Simulation summary

According to PBEsol, ordered Sn0.25Ge0.75 [P-4m2, tetragonal] has a volume of 25.6 Å³ per atom.
According to PET-MAD-S 1.6 (machine-learned potential), Cd2SSe [P4/mmm] (+2% biaxial strain in the (001) plane) has a volume of 22.1 Å³ per atom.
At the r²SCAN level, zinc-blende MnN ((110) biaxial strain, ε = +2%) shows a volume of 9.6 Å³ per atom.
Experimentally, Ba2YBiO6 (Fm-3m) has a volume of 15.73 Å³/atom (diffraction). At the SevenNet-0 (machine-learned potential) level, Ba2YBiO6 [P4/mmm, tetragonal] (P4/mmm ordering, 33% unlike pairs) shows a volume of 16.9 Å³ per atom.
In experiments on ZnS (P63mc), the volume is 19.81 Å³/atom (diffraction). According to PBE, wurtzite ZnS [P6_3mc, hexagonal] has a volume of 20.1 Å³ per atom.
According to WC, ZrZn3 [Pm-3m, cubic] has a volume of 16.0 Å³ per atom.
Experimentally, Se (P3121) has a volume of 27.26 Å³/atom (diffraction). According to PBE+D3(BJ), Se [P3121] has a volume of 24.5 Å³ per atom.
According to GFN1-xTB (tight binding), SnSi7Ge8 [P-4m2] has a volume of 23.7 Å³ per atom.
At the PET-OMAD-S (machine-learned potential) level, ordered Ge1.5Si1.5N4 [P3, trigonal] ((11-20) biaxial strain, ε = +2%) shows a volume of 11.7 Å³ per atom.
According to LDA, ZrPCl [P3m1, trigonal] ((0001) biaxial strain, ε = +1.6%) has a volume of 22.5 Å³ per atom.
In the lab, HfSiO4 (I41/amd) shows a volume of 10.73 Å³/atom (diffraction). According to SevenNet-0 (machine-learned potential), HfSiO4 [Fmmm, orthorhombic] has a volume of 24.0 Å³ per atom.
According to PET-MAD-S 1.6 (machine-learned potential), Zn2AsI [P-6m2] has a volume of 22.6 Å³ per atom.